Formula & Symmetry & Theory & Remark & Result & measured \\
\hline
Sr2FeNpO6 & P21/c & r2SCAN+U shifted to the HSE06 gap & - & computed absorption threshold measured from the band-gap energy 0.58 eV; energy at which direct absorption first reaches 10 per micrometre 2.52 eV; α$_{direct}$ at λ = 589 nm 0.00 per μm; ideal solar cell efficiency for a 0.5 μm thick absorber with direct absorption only 9.1 % & - \\
Hf$_2$Ni$_3$CuIn$_2$ & #156 & r2SCAN & metallic, and in good metals electrons carry most of the heat & K/μ 2.36; longitudinal wave velocity 4.65 km s⁻¹; transverse speed of sound 2.42 km s⁻¹; average sound speed v$_{avg}$ 2.71 km s⁻¹; Debye temperature T$_D$ 321 K; minimum phonon thermal conductivity 0.84 W/mK & - \\
Zr$_2$MnFe & #123 & r2SCAN & - & N(E$_F$) 1.16 per eV per atom & - \\
Bi2Te3 & Pnma & r2SCAN+rVV10 & - & minimum Bi–Te interatomic distance 2.92 Å & - \\
Nb$_6$MoPt & #200 & r2SCAN & - & volume 17.5 Å^3/atom & - \\
Cd$_2$ZrSnO$_6$ & #146 & r2SCAN + spin-orbit coupling & - & valence-band spin splitting 0.00 meV; spin splitting of the conduction band 0.00 meV & - \\
ScAl$_3$ (scandium trialuminide) & #166 & r2SCAN & - & mean ε2 over 800–2500 nm (interband only, no Drude term) 40 & - \\
Y2CI2 & P-3m1 & r2SCAN+rVV10 & - & m$_e$* (∥ ab) 0.36 mₑ; c-axis electron effective mass 3.2 mₑ & - \\
C5H13ClN2O2 & P21 & r2SCAN+rVV10 & - & volume 8.3 Å^3/atom & volume = 8.52 Å³/atom (100 K, diffraction) \\
Lu$_2$HfIr$_3$ & #123 & r2SCAN & - & N(E$_F$) 0.37 per eV per atom & - \\
BaCaCrF7 & P21/c & r2SCAN+U & - & electron density-of-states effective mass 5.0 mₑ; effective density of states for electrons at T = 300 K 2.8e+20 cm⁻³; separation between the lowest conduction band and the next one of the same spin 0.00 eV; ΔE from CBM to opposite-spin CBM 0.95 eV; hole density-of-states effective mass 28 mₑ; effective density of states in the valence band at 300 K 3.7e+21 cm⁻³ & - \\
Mg$_3$TiPt$_4$ & #123 & r2SCAN & - & R(450 nm) 57 %; R(550 nm) 59 %; R(633 nm) 64 %; R(650 nm) 65 % & - \\
Sr2Pd3InGe4 & P-4m2 & r2SCAN & - & minimum Pd–Ge interatomic distance 2.50 Å; minimum In–Ge interatomic distance 2.71 Å; minimum Sr–Ge interatomic distance 3.32 Å & - \\
CsBiSeS & #160 & r2SCAN+rVV10 & - & m$_e$* (∥ ab) 0.17 mₑ; c-axis electron effective mass 1.4 mₑ & - \\
Mg$_4$In$_2$Ga & #63 & r2SCAN & - & interband part of Im ε(ω) at a photon energy of 3 eV 9.2; interband part of Im ε(ω) at a photon energy of 5 eV 1.5 & - \\
Ca$_3$DySb$_3$ & #9 & r2SCAN+rVV10 & 4f levels left out & energy above the hull (EAH) 0.0 meV per atom; density 5.25 g/cm3; formation energy with SOC -1.288 eV per atom & - \\
B$_5$H$_9$ (pentaborane) & #107 & r2SCAN+rVV10 & - & energy separation between the two highest valence bands 0.00 eV & - \\
PtAg$_2$Au$_9$ & #123 & r2SCAN & - & Bader volume averaged over Pt sites 17.4 Å3; Bader volume averaged over Ag sites 15.1 Å3; Bader volume averaged over Au sites 17.7 Å3 & - \\
Sc$_6$Ga$_2$Al & #71 & r2SCAN & - & elastic tensor component C$_{11}$ 130 GPa; elastic tensor component C$_{12}$ 41.2 GPa; elastic tensor component C$_{13}$ 44.6 GPa; elastic tensor component C$_{22}$ 129 GPa; elastic tensor component C$_{23}$ 47.2 GPa; elastic tensor component C$_{33}$ 131 GPa & - \\
Nd$_2$Co$_{12}$P$_7$ & #174 & r2SCAN & - & Bader volume averaged over Nd sites 16.2 Å3; Bader volume averaged over Co sites 10.5 Å3; Bader volume averaged over P sites 14.1 Å3 & - \\
TiVGeC & #164 & r2SCAN & - & Bader volume averaged over Ti sites 9.2 Å3; Bader volume averaged over V sites 9.1 Å3; Bader volume averaged over Ge sites 19.9 Å3; Bader volume averaged over C sites 11.9 Å3 & - \\
Ba$_2$PtCu & #11 & r2SCAN & - & heat of formation -0.47 eV per atom & - \\
Ca$_3$HfRh$_4$ & #123 & r2SCAN & - & volume 18.9 Å^3/atom & - \\
Y$_8$CS$_3$ & #166 & r2SCAN+rVV10 & - & incompressibility 63 GPa & - \\
BaPbHgCl$_6$ & #163 & r2SCAN+rVV10 & - & V$_{zz}$(Cl) -7.41 ×10²¹ V/m²; EFG asymmetry parameter η at the Cl site 0.81; absolute value of the nuclear quadrupole coupling constant of chlorine 14.6 MHz; max. NQR freq. (Cl) 8.07 MHz & - \\
ZrRhAuZn & #119 & r2SCAN & - & heat of formation -0.60 eV per atom & - \\
Cs2Li2CoO4 & P-1 & r2SCAN+U & - & VB1–VB2 splitting in the spin channel of the VBM 0.04 eV & - \\
TiTa5Nb4 & C2/m & r2SCAN & - & elastic tensor component C$_{46}$ -5.3 GPa & - \\
RbAg$_2$PO$_4$ & #121 & r2SCAN & - & effective hole mass parallel to the ab plane 1.3 mₑ; hole effective mass along [001] 1.6 mₑ & - \\
Ca2LaYTe4 & P2/m & r2SCAN+rVV10 & - & Te 5p electron count per atom (filled states) 4.9; barycentre of the filled part of the Te 5p band referenced to the Fermi energy -4.07 eV & - \\
Rb$_2$SnTe$_3$O$_{12}$ & #166 & r2SCAN & - & energy separation between the two highest valence bands 0.00 eV & - \\
RbPb$_2$IO$_6$ & #14 & r2SCAN & - & mean atoms-in-molecules (AIM) charge on Rb 0.86 e; mean atoms-in-molecules (AIM) charge on Pb 1.42 e; mean atoms-in-molecules (AIM) charge on I 3.58 e; mean atoms-in-molecules (AIM) charge on O -1.21 e & - \\